r2SCAN+rVV10 gives rhombohedral Bi1 Li1 Nb2 S4 (R-3m) a volume per atom of 18.6 Å3/atom. DFT-r2SCAN predicts that hexagonal B6 Re1 Ti2 (P-6m2) has a volume per atom of 9.2 Å3/atom. r2SCAN+rVV10 gives rhombohedral As3 Cd4 Rb1 (R-3m) a volume per atom of 26.7 Å3/atom. Measurements on As3 Cd4 Rb1 (R-3m) find a volume of 26.70 Å³/atom (200 K, diffraction). DFT-HSE06 predicts that inverse spinel magnesium orthostannate (Imma) has a volume per atom of 11.5 Å3/atom. DFT-r2SCAN predicts that trigonal Li3 P1 Tl1 (P-3m1) has a volume per atom of 18.7 Å3/atom. DFT-HSE06 gives A-type scandium oxide a volume per atom of 10.9 Å3/atom. Measurements on Sc2O3 (Ia-3) find a volume of 11.92 Å³/atom (diffraction). DFT-r2SCAN predicts that hexagonal Au1 La1 Sb1 (P-6m2) has a volume per atom of 27.4 Å3/atom. Experimentally, Au1 La1 Sb1 (P63/mmc) has a volume of 26.13 Å³/atom (295 K, diffraction). DFT-r2SCAN predicts that rhombohedral Ba1 F1 Ga1 H4 (R3) has a volume per atom of 13.6 Å3/atom.